We ran HSE06 on gold copper sulfide (AuCuS) (space group Cmcm) and found that its calculated minimum direct band gap is 1.288 eV.
When In2Ga3P5 (space group Imm2) (+1.6% biaxial strain in the (100) plane) is calculated with HSE06, the calculated minimum direct band gap is 1.617 eV, the direction-averaged hole mass mh (harmonic mean) is 0.237 m₀, the energy relative to the unstrained structure is 6.012 meV per atom and the mean biaxial stress (tension positive) is 2.641 GPa. When Ga0.6In0.4P (alloy, F-43m) is measured, the band gap is 1.85 eV (approximate; 30-35 nm film made by In ion implantation of GaP(111) and annealing).
We ran HSE06 on Li2RaGeSe4 (space group I-42m) and found that its calculated minimum direct band gap is 2.449 eV.
We ran HSE06+D3(BJ) on SbP3Se6 (space group P21/m) and found that its calculated minimum direct band gap is 0.841 eV.
We ran HSE06 on RbAu2PSe4 (space group I222) (ε_biax = +1.5% in the (001) plane) and found that its calculated minimum direct band gap is 2.327 eV, its direction-averaged hole mass mh (harmonic mean) is 0.708 m₀, its energy relative to the unstrained structure is 1.644 meV per atom and its mean biaxial stress (tension positive) is 0.568 GPa.
We ran HSE06 on Zn2Pb5S5Se2 (space group Cm) and found that its calculated minimum direct band gap is 1.750 eV.
When barium copper sulfide (BaCu2S2) (space group I4/mmm) (+0.75% axial strain in the [110] direction) is calculated with r2SCAN, the calculated minimum direct band gap is 0.737 eV. When unstrained BaCu2S2 (α, Pnma) is measured, the band gap is 2.3 eV.
We ran M06-HF on RbK4CuSb2 (space group R-3m) and found that its calculated minimum direct band gap is 5.476 eV.
We ran HSE06 on RaP2O6 (space group P-31m) (keeping the RaAs2O6 lattice) and found that its calculated minimum direct band gap is 5.431 eV, its G_Hill is 61.69 GPa, its Hill-averaged Young's modulus is 146.2 GPa, its c11 is 223.7 GPa, its c12 is 43.15 GPa and its c13 is 11.67 GPa.
We ran LAK on cubic strontium titanate (applied [001]–[110] shear of +1.5%) and found that its calculated minimum direct band gap is 2.756 eV. In the lab, unstrained SrTiO3 (Pm-3m) shows a smallest direct gap of 3.85 eV (spectroscopic ellipsometry at room temperature).
When C2N2O (space group Cmce) is calculated with HSE06+D3, the calculated minimum direct band gap is 6.542 eV.
We ran HSE06 on SnO2 (space group Pnma) and found that its calculated minimum direct band gap is 2.825 eV. As measured, SnO2 (P42/mnm) has a band gap of 3.6 eV (300 K, optical).
When C26H8Br2F14N2O4 (space group P-1) (pressurized to 2 GPa) is calculated with r²SCAN+D3(BJ), the calculated minimum direct band gap is 1.888 eV.
We ran HSE06 on cubic perovskite potassium tantalate (ε_biax = +1% in the (110) plane) and found that its calculated minimum direct band gap is 4.061 eV, its energy relative to the unstrained structure is 3.117 meV per atom and its mean biaxial stress (tension positive) is 4.145 GPa. When unstrained KTaO3 (Pm-3m) is measured, the smallest direct gap is 4.35 eV (single crystal, spectroscopic ellipsometry).
We ran HISS on C2N2S4 (space group P21/c) and found that its calculated minimum direct band gap is 4.516 eV.
When AsCl3 (arsenic trichloride) (space group R-3) is calculated with N12, the calculated minimum direct band gap is 4.040 eV.
When Bi3GaS3Te3 (space group Pm) (keeping the Bi3SbS3Te3 lattice) is calculated with HSE06, the calculated minimum direct band gap is 1.230 eV.
We ran AK13 on Mg2Al2S2Se3 (space group P-3m1) and found that its calculated minimum direct band gap is 2.876 eV.
We ran SCAN on Rb2SCl4Br2 (space group I4/mmm) and found that its calculated minimum direct band gap is 2.358 eV.
We ran GW (G0W0@PBE) on Sc2O3 (scandium oxide) (space group P-3m1) and found that its calculated minimum direct band gap is 5.728 eV. In experiments on Sc2O3 (cubic, Ia-3), the band gap is 6.0 eV.
When Ca3ZnO4 (space group Amm2) is calculated with evGW0@r²SCAN, the calculated minimum direct band gap is 4.427 eV and the median energy of optical transitions is 10.25 eV.
We ran HSE06 on Te (tellurium) (space group P3121) (-1.2% axial strain in the [0001] direction) and found that its calculated minimum direct band gap is 1.209 eV, its energy relative to the unstrained structure is 0.495 meV per atom and its tension-positive uniaxial stress is -0.401 GPa. Measurements on unstrained Te (P3121) find a band gap of 0.33 eV (0 K).
We ran MN12-SX on CsNaO8BrCl (space group R3m) and found that its calculated minimum direct band gap is 6.072 eV and its median energy of optical transitions is 14.04 eV.
When C7H3F2P (space group P21/m) is calculated with rVV10, the calculated minimum direct band gap is 2.660 eV.
We ran DD-r²SCANH on zinc tantalum niobium oxide (Zn4TaNbO9) (space group P3c1) and found that its calculated minimum direct band gap is 5.118 eV.
We ran DD-r²SCANH on scandium titanium oxide (Sc2Ti2O7) (space group Fd-3m) (pressurized to 4 GPa) and found that its calculated minimum direct band gap is 4.242 eV.
When Mg2CdS2Te (space group Cmc21) (on the lattice of Mg2ZnS2Te) is calculated with HSE06, the calculated minimum direct band gap is 3.332 eV.
When Al5InSb2As4 (space group P3m1) is calculated with HSE06, the calculated minimum direct band gap is 1.262 eV and the median energy of optical transitions is 4.645 eV.
We ran HSEsol on lithium zirconium iridium silicide (LiZrIrSi) (space group F-43m) and found that its calculated minimum direct band gap is 2.793 eV and its direction-averaged hole mass mh (harmonic mean) is 0.600 m₀.
We ran evGW0@r²SCAN on Li2MoO4 (lithium molybdate) (space group Fd-3m) and found that its calculated minimum direct band gap is 6.886 eV.
When CH4N2O (space group P21212) (at 2 GPa) is calculated with HSE06+D3(BJ), the calculated minimum direct band gap is 7.313 eV and the direction-averaged hole mass mh (harmonic mean) is 3.308 m₀.
We ran LDA on Ti2N2S (space group Cmc21) (+1% axial strain in the [001] direction) and found that its calculated minimum direct band gap is 1.289 eV.